At the WC level, body-centered tetragonal indium (remark: doubtful) shows a mean magnitude of the group velocity on the Fermi surface of 14.46 10⁵ m/s. At the DFT-PBEsol level, L12 Ni3Fe (Pm-3m) (remark: doubtful) shows a mean magnitude of the group velocity on the Fermi surface of 2.883 10⁵ m/s. According to DFT-PBE, trinickel aluminide (Ni3Al) (Fm-3m) (lattice fixed to that of Ni3Sn) has a mean magnitude of the group velocity on the Fermi surface of 2.658 10⁵ m/s and a maximum site-projected spin moment of 0.000 μB. Measurements on unstrained Ni3Al (cubic Cu3Au type (L1_2), Pm-3m) find an ordered moment of 0.075 μB (for Ni, magnetisation). At the DFT (LDA) level, Al2CuSn (P4mm) (remark: doubtful) shows a mean magnitude of the group velocity on the Fermi surface of 8.861 10⁵ m/s.